{"compound": "beta-elemental tin", "measured": "band gap = 0 eV (a metal, no gap)", "method": "MS0", "calculated VBM–CBM gap [eV]": 0.00}
{"compound": "SiRu2O6", "space_group": "#162", "method": "r2SCAN", "mass density [g/cm3]": 6.586, "average nearest-neighbor distance [angstrom]": 1.824, "lattice parameter a [angstrom]": 4.688, "unit-cell parameter c [angstrom]": 4.322, "mean distance d_avg of the 6 nearest atoms from the Si site [angstrom]": 1.777}
{"compound": "AgTeF6", "space_group": "#225", "system": "+1.6% biaxial strain in the (111) plane", "method": "PBEsol+D3", "electronic density of states near the Fermi level (within about 0.2 eV) [states/eV per atom]": 0.170}
{"compound": "Sb2Ti4O11", "space_group": "C2/m", "method": "SevenNet-0+D3(BJ) (machine-learned potential)", "highest phonon frequency at q = 0 for the cell used in the calculation [1/cm]": 844.8}
{"compound": "HfSiC2", "space_group": "#186", "method": "PBEsol", "orientationally averaged effective hole mass (harmonic average) [m₀]": 0.379, "Hill-averaged shear modulus GH [GPa]": 56.36, "modulus of elasticity (Hill average) [GPa]": 152.6, "elastic constant C11 [GPa]": 291.2, "elastic constant C12 [GPa]": 101.4}
{"compound": "Rh3Ga", "space_group": "#221", "method": "HSE06", "softest optical mode frequency at q = 0 (negative if unstable) [1/cm]": 148.5}
{"compound": "Ba3Si5", "space_group": "#189", "system": "on the lattice of Sr3Si5", "method": "r2SCAN", "remark": "doubtful", "intrinsic resistivity at 300 K [micro-ohm cm]": 133.4}
{"compound": "Cd4ZnS4Se", "space_group": "#160", "system": "+1.2% biaxial strain in the (0001) plane", "method": "AK13", "calculated smallest valence-to-conduction band gap at the same k-point [eV]": 2.626}
{"compound": "VMo3", "space_group": "Immm", "method": "HSE03", "calculated VBM–CBM gap [eV]": 0.00}
{"compound": "SrMgAu2Sn", "space_group": "#119", "method": "TPSS", "electronic density of states near the Fermi level (within about 0.2 eV) [states/eV per atom]": 0.527}
{"compound": "Ta4C2SiGe", "space_group": "#187", "method": "rSCAN", "electronic density of states near the Fermi level (within about 0.2 eV) [states/eV per atom]": 0.302}
{"compound": "LaAu2Zn2B", "space_group": "#123", "method": "AM05", "E_form [eV/atom]": -0.22}
{"compound": "Rb2SBr6", "space_group": "Fm-3m", "method": "r2SCAN", "mean atomic volume [A^3/atom]": 32.0}
{"compound": "InGa5P3As3", "space_group": "#156", "method": "MACE-MPA-0 (machine-learned potential)", "Hill-averaged shear modulus GH [GPa]": 34.76, "modulus of elasticity (Hill average) [GPa]": 89.19, "elastic constant C11 [GPa]": 120.4, "elastic constant C12 [GPa]": 44.70, "elastic constant C13 [GPa]": 38.77, "elastic constant C33 [GPa]": 131.2}
{"compound": "ScHfMo4", "space_group": "#216", "system": "at 10 GPa", "method": "HSE06", "softest optical mode frequency at q = 0 (negative if unstable) [1/cm]": 154.5}
{"compound": "PdCu2", "space_group": "#12", "system": "at 2 GPa", "method": "r2SCAN", "calculated VBM–CBM gap [eV]": 0.00}
{"compound": "CsPtH2", "space_group": "#63", "method": "r2SCAN", "remark": "doubtful: the k-mesh, or the interpolation on it, may be too coarse", "electronic density of states near the Fermi level (within about 0.2 eV) [states/eV per atom]": 0.098}
{"compound": "chalcopyrite magnesium germanium diarsenide", "method": "PET-OMAD-S (machine-learned potential)", "Hill-averaged shear modulus GH [GPa]": 24.57, "modulus of elasticity (Hill average) [GPa]": 64.14, "elastic constant C11 [GPa]": 82.32, "elastic constant C12 [GPa]": 45.51, "elastic constant C13 [GPa]": 43.42, "elastic constant C33 [GPa]": 68.18}
{"compound": "Hf2SSe3", "space_group": "#2", "system": "on the lattice of Ti2SSe3", "measured": "unstrained Hf2SSe3 (alloy, P-3m1): band gap = 1.35 eV (300 K, optical absorption edge)", "method": "TASK", "calculated VBM–CBM gap [eV]": 0.24}
{"compound": "B3N2P", "space_group": "#21", "method": "PBEsol", "remark": "doubtful", "εs": 8.9}
{"compound": "aluminium monoxycarbide", "space_group": "#166", "method": "HSE06", "calculated VBM–CBM gap [eV]": 1.76}
{"compound": "Nb6CN5", "space_group": "#162", "method": "PBEsol", "softest optical mode frequency at q = 0 (negative if unstable) [1/cm]": 169.1, "ρab (phonon-limited, 300 K) [micro-ohm cm]": 21.93, "c-axis electron-phonon resistivity at room temperature [micro-ohm cm]": 14.62, "EPC constant λ": 0.308, "electronic mean free path at room temperature [nm]": 8.958}
{"compound": "Mn2CoIn", "space_group": "#99", "measured": "Mn2CoIn (F-43m): saturation moment per atom = 0.475 μB (polycrystal, 5 K, SQUID)", "method": "mTASK", "net magnetization [Bohr magnetons per atom]": 2.50}
{"compound": "Al2GaB2P5", "space_group": "Cm", "system": "+1.5% uniaxial strain along [010]", "method": "vdW-DF3-opt1", "calculated smallest valence-to-conduction band gap at the same k-point [eV]": 0.589}
{"compound": "Ca6Se3O2", "space_group": "C2/m", "system": "-0.5% biaxial strain in the (001) plane", "method": "PET-MAD-S 1.6 (machine-learned potential)", "mean atomic volume [A^3/atom]": 22.4}
{"compound": "HfZr3CN2", "space_group": "#44", "system": "on the lattice of HfNb3CN2", "method": "r2SCAN", "EPC constant λ": 1.037, "electronic mean free path at room temperature [nm]": 2.549}
{"compound": "Ta2Nb2Pt", "space_group": "Cm", "method": "PBEsol", "mean atomic volume [A^3/atom]": 16.9}
{"compound": "Pb3CdSe2Te2", "space_group": "#160", "system": "on the lattice of Hg3CdSe2Te2", "method": "r2SCAN", "average nearest-neighbor distance [angstrom]": 2.798, "mean distance d_avg of the 4 nearest atoms from the Pb site [angstrom]": 2.889}
{"compound": "SnSiO4", "space_group": "#82", "method": "LDA+U", "calculated smallest valence-to-conduction band gap at the same k-point [eV]": 3.549}
{"compound": "WMo5N3", "space_group": "#156", "method": "PBEsol", "softest optical mode frequency at q = 0 (negative if unstable) [1/cm]": 55.01, "ρab (phonon-limited, 300 K) [micro-ohm cm]": 28.65, "c-axis electron-phonon resistivity at room temperature [micro-ohm cm]": 52.24, "EPC constant λ": 0.635, "electronic mean free path at room temperature [nm]": 3.415}
{"compound": "Na2TlNbO4", "space_group": "#121", "system": "-2% biaxial strain in the (001) plane", "method": "r2SCAN", "calculated VBM–CBM gap [eV]": 3.77}
{"compound": "Hf6Nb2WIn3", "space_group": "#65", "method": "PBEsol", "Debye temperature from elastic constants [K]": 265.2}